First-principles data

HfSnS3 in R-3, #148
functional: HSE06+D3
magnetic moment per atom: 0.00 μ_B/atom

Fe2CoPd3 in P4/mmm, #123, double counting: fixed, kelvin: 600
functional: r2SCAN+DMFT at 600 K with a fixed double counting
minimum of the magnetic-ion character at the VBM and at the CBM (DMFT, 0 if gapless or if the gap is set by a wide band): 0.00 %

Sr2CO4 in Pnma, #62
functional: HSE06
calculated min. direct gap: 7.22 eV

PbTcO3 in R-3c, #167
functional: HSE06
calculated Eg: 2.57 eV

PdGaSn in F-43m
functional: r2SCAN
ρ_calc: 8.19 g/cm^3
formation energy ΔEcp relative to the most competing phases: 48 meV per atom
cohesive energy per atom: 3.79 eV per atom
density of states at the Fermi level: 0.33 per eV per atom

TaNiB in Cmcm, (131) surface, no spin
functional: r2SCAN
work function: 4.08 eV

K2CdZnP2 in Pmmn, #59
functional: HSE06
calculated min. direct gap: 1.28 eV
calculated E_gap with SO coupling: 1.27 eV

RbNdS2 in R-3m, #166
functional: r2SCAN
average volume per atom: 29.5 Å3/atom
measured: volume 29.06 Å³/atom (293 K, diffraction)

Zr2MnSb3 in P-4m2, #115
functional: r2SCAN
remark: the magnetic order is undecided
maximum magnetic moment on an individual atom: 4.09 Bohr magnetons
saturation magnetisation μ_0M_s: 0.32 T
spin polarization ratio at the Fermi energy (absolute value): 28 %
energy change from FM to the most stable non-FM ordering: 2 meV per magnetic atom

WRe2Ga3Si3 in Pmmn
functional: r2SCAN
B0: 212 GPa

Rb2CuP in Cmcm, #63
functional: r2SCAN+rVV10
enthalpy of formation: -0.40 eV per atom

Zr3Ge2O10 in I41/a, #88
functional: r2SCAN
ρ_calc: 5.97 g/cm^3
formation energy ΔEcp relative to the most competing phases: 35 meV per atom
cohesive energy per atom: 6.50 eV per atom

Ba2NbO4 in I4/mmm, #139
functional: r2SCAN
magnetic moment per atom: 0.00 μ_B/atom

Ta2SiTe4 in P21/c, #14
functional: QSGW
calculated Eg: 0.24 eV

filled skutterudite ThFe4P12
functional: r2SCAN
calculated Eg: 0.78 eV

K2Ta3S6 in P63/mcm, #193
functional: r2SCAN
magnetic moment per atom: 0.00 μ_B/atom

Ce3Sc4N8 in R-3m
functional: r2SCAN
magnetic moment per atom: 0.00 μ_B/atom

ZnP2O6 in Cc
functional: r2SCAN
enthalpy of formation: -2.20 eV per atom
measured: ZnP2O6 (phase not stated): formation enthalpy -497.9 kcal/mol (single crystal, 298.15 K)

CeCoGa in C2/m, (001) surface, no spin
functional: PBEsol
specific surface energy: 1.27 J/m2

PbS2 (lead(IV) sulfide) in P-3m1, #164, (0001) face
functional: r2SCAN+rVV10
specific surface energy: 0.16 J/m2

NaLaSe2 in C2/m, #12
functional: r2SCAN+rVV10
B0: 42 GPa

YAl3 in P63/mmc, elements: metals
functional: r2SCAN
ΔE for the lowest-energy site swap of two unlike atoms: 3.28 eV

LiAl5Sb4Te2 in C2, #5
functional: r2SCAN+rVV10
average volume per atom: 29.2 Å3/atom

Pt2AuSe6 in C2/m
functional: r2SCAN+rVV10
average volume per atom: 20.7 Å3/atom